Compound & Symmetry & System & experimental value & Functional & Remark & Result \\
\hline
Co3S4 & I41/amd & - & - & PBEsol & - & density of states within about 0.4 eV of the Fermi level 0.621 states/eV per atom \\
cubic ordered SnAs$_{0.75}$P$_{0.25}$ & Pm-3m & Se substitutional on P ($\mathrm{Se_{P}}$), 1 in every 4 substituted & - & MACE-MPA-0 (machine-learned potential) & - & substitution energy -0.96 eV \\
tetragonal CoGa$_3$ & P4$_2$/mnm & (100) surface plane, 12.5 Å slab & - & PBE & - & work function 4.48 eV \\
monoclinic ordered Na$_{0.5}$Li$_{0.5}$NbBr$_6$ & Pc & 2D slab, 2-layer & - & HSE06@PBE & doubtful & electron affinity 4.58 eV \\
Y4CdAs4S & R3m & (11-20) surface, 6.8 Å film & - & LDA & doubtful: it includes the strain energy of another functional's geometry & surface energy 0.80 J/m2 \\
trigonal AsGa$_2$N & P3m1 & neutral Ga vacancy ($\mathrm{V_{Ga}}$) (4-fold site), simulation box of 36 atoms & - & PBEsol & - & density of states within about 0.4 eV of the Fermi level 0.153 states/eV per atom \\
L12 Au$_3$Pd & Pm-3m & (111) surface plane, 7.0 Å slab & - & PBEsol & doubtful & density of states within about 0.2 eV of the Fermi level 0.262 states/eV per atom \\
AlScO3 & R32 & - & AlScO3 (Pnma): volume 9.30 Å³/atom (283 K, diffraction) & PW91 & - & volume 10.3 Å³/atom \\
trigonal AlCTaTi & P-3m1 & Nb substitutional on Ti ($\mathrm{Nb_{Ti}}$), x_Nb = 12.5% & - & PBEsol & - & lattice constant a 3.059 Å; lattice constant c 13.75 Å; mean distance from the doped site to its 3 nearest neighbours 2.138 Å; change in volume per atom 0.100 % \\
InHF2 & P4/mmm & Zr substituting for In, 1 in 8 & - & r2SCAN & doubtful: it includes the strain energy of another functional's geometry & substitution energy -3.67 eV \\
tetragonal MnNV & I4$_1$md & (110) surface plane, 5.6 Å slab & - & PBE & - & work function 3.81 eV \\
cubic In$_3$N$_4$Y & Pm-3m & C substitutional on N ($\mathrm{C_{N}}$) (next to 6 In), x_C = 6.25% & - & r2SCAN & - & density of states within about 0.4 eV of the Fermi level 0.163 states/eV per atom \\